DFT (LDA) gives ordered Hf0.5Zr0.5Fe2 in F-43m (with the lattice vectors of HfFe4Pd) a density of states within about 0.2 eV of the Fermi level of 1.245 states/eV per atom, a spin polarisation near the Fermi level of -25.51 % and a largest spin moment on one atom of 0.717 μB. DFT (r2SCAN) predicts that Cu3SbTe4 in Pmm2 (Aem2 site ordering) (remark: doubtful: it includes the strain energy of another functional's geometry) has an energy of formation of -0.05 eV per atom. SOGGA gives C8H6O4S2W in P-1 (3 GPa) (remark: doubtful) a hole mass (harmonic mean over directions) of 3.416 m_e. DFT (r2SCAN) predicts that PbCu3 in R-3m has a density of 10.68 g/cm³, a mean distance to the nearest neighbour of 2.613 Å, a lattice constant a of 5.099 Å, a lattice constant c of 24.73 Å and a shortest distance from Pb to another atom of 2.898 Å. PBEsol+D3 gives BiLa in P4/mmm (remark: doubtful) a mean Fermi velocity of 3.961 10⁵ m/s. DFT (r2SCAN) gives ZrBa2O2Se2 in I4/mmm a theoretical smallest direct gap of 1.966 eV. DFT (PBEsol) predicts that AlAsO4 in C2221 (remark: without LO-TO splitting) has a top optical phonon of 992 cm⁻¹. DFT (PBEsol) predicts that Sc2CdO4 in Fd-3m (4 GPa) has a hole mass (harmonic mean over directions) of 0.856 m_e, a shear modulus (Hill average) of 55.11 GPa, a Young's modulus (Hill average) of 149.3 GPa, an elastic constant C11 of 216.9 GPa and an elastic constant C12 of 148.0 GPa. r2SCAN+D3(BJ) predicts that α-N in Pa-3 (initial structure: P213) has a theoretical band gap of 7.74 eV. When N2 (Pa-3) is measured, the optical gap is 8.5 eV (film, 6 K, VUV absorption). hybrid DFT (HSE06) predicts that AlFeCu2O4 in P-31m (remark: doubtful: the run may have ended in a false, metastable or unconverged electronic or spin state) has a largest spin moment on one atom of 4.199 μB. DFT (PBEsol) predicts that Pb4SSe2Te in C2/m (+0.75% biaxial strain in the (001) plane) has a theoretical band gap of 0.34 eV. DFT (LDA) predicts that NiUSb2 in P4/nmm (remark: not the ground state) has an energy of formation of -0.28 eV per atom. HSEsol predicts that Pd4Pt3Co in C2/m (with the lattice vectors of CoPt3Ni4) has a net moment of 0.59 μB per atom. DFT (r2SCAN) gives Cu2Cr3TaS8 in R-3m (spins 120° order) a net moment of 0.00 μB per atom. r2SCAN+D3(BJ) gives C10H6Se2 in P-1 (0.5 GPa) a volume of 11.2 Å³ per atom. Experiment gives C10H6Se2 (P-1) at ambient pressure a volume of 12.25 Å³/atom (298 K, diffraction). PET-OMat-S (machine-learned potential) gives Hf3PdCoNiAl3 in P-6 a shear modulus (Hill average) of 62.22 GPa, a Young's modulus (Hill average) of 162.2 GPa, an elastic constant C11 of 209.8 GPa, an elastic constant C12 of 84.48 GPa, an elastic constant C13 of 119.0 GPa and an elastic constant C33 of 172.2 GPa. PBEsol+DMFT gives Ti3HfC2N2 in R-3m a largest lasting moment of a d shell in the paramagnet of 0.112 μB, a largest instantaneous moment of a d shell of 1.470 μB and a mass enhancement of the quasiparticles of 1.131. DFT (r2SCAN) gives BiHfSc in P4/nmm a theoretical band gap of 0.00 eV. DFT (r2SCAN) predicts that Ir8Mg in I4/mmm has a volume of 14.4 Å³ per atom. r2SCAN+D3(BJ) gives ClF in P2_1/c a lattice constant b of 3.776 Å, a lattice constant c of 6.378 Å, a density of 2.521 g/cm³, a mean distance to the nearest neighbour of 1.663 Å and a β of the conventional cell of 104.6 °. Stillinger-Weber (force field) predicts that Cd7STe6 in R3m has a bulk modulus of 45 GPa. AM05 predicts that CuPd in Pnma (remark: doubtful) has a density of states within about 0.4 eV of the Fermi level of 0.753 states/eV per atom. SCAN predicts that BeNa2GeP2 in P3m1 has a volume of 19.5 Å³ per atom. DFT (r2SCAN) predicts that chalcopyrite MgSiAs2 in I-42d (shear strain of +0.75% between the [100] and [001] directions) has a median energy of the optical transitions of 4.536 eV, an energy relative to the unstrained cell of 0.197 meV/atom and a shear stress of 0.360 GPa. DFT (PBEsol) gives Au5Ni4 in I4/mmm a density of 15.95 g/cm³, a mean distance to the nearest neighbour of 2.613 Å, a lattice constant a of 8.447 Å, a lattice constant c of 3.559 Å and a mean distance from the Ni site to its 12 nearest neighbours of 2.702 Å. DFT (r2SCAN) predicts that hexagonal SnNi3 has a density of states within about 0.2 eV of the Fermi level of 0.573 states/eV per atom. PET-OMat-S (machine-learned potential) predicts that Pt3LaGe in P4mm has a shear modulus (Hill average) of 48.47 GPa, a Young's modulus (Hill average) of 129.2 GPa, an elastic constant C11 of 184.8 GPa, an elastic constant C12 of 81.06 GPa, an elastic constant C13 of 108.5 GPa and an elastic constant C33 of 203.1 GPa. OFR2 gives BiTe in Fm-3m an energy of formation of -0.07 eV per atom. Measurements on BiTe (P-3m1) find a formation enthalpy of -34 kJ/mol, or -0.1762 eV/atom (298 K, EMF of concentration cells). DFT (PBEsol) predicts that AlPtPdHf in F-43m has a lowest optical phonon at the zone centre (negative if imaginary) of 61.66 cm⁻¹. hybrid DFT (HSE06) predicts that Ga6P2AsSb3 in P3m1 (biaxial ε∥ = +1%, (0001) plane) has a theoretical smallest direct gap of 0.256 eV, an energy relative to the unstrained cell of 2.055 meV/atom and a mean in-plane stress, positive in tension of 1.437 GPa. DFT (PBEsol) gives Al5Ni3Pt2 in P2/m ([001] axis strained uniaxially by -1.2%) a density of states within about 0.2 eV of the Fermi level of 0.354 states/eV per atom, an energy relative to the unstrained cell of 0.798 meV/atom and a uniaxial stress, positive in tension of -1.254 GPa. DFT (PBEsol) predicts that TaTi4Si5 in P4/mmm (with the lattice vectors of Ti4TaAl5) has a reflectance at 589 nm of 61.44 %, a refractive index at 589 nm of 2.283, an extinction coefficient at 589 nm of 3.592, a refractive index at 193 nm of 1.308 and an extinction coefficient at 193 nm of 2.878.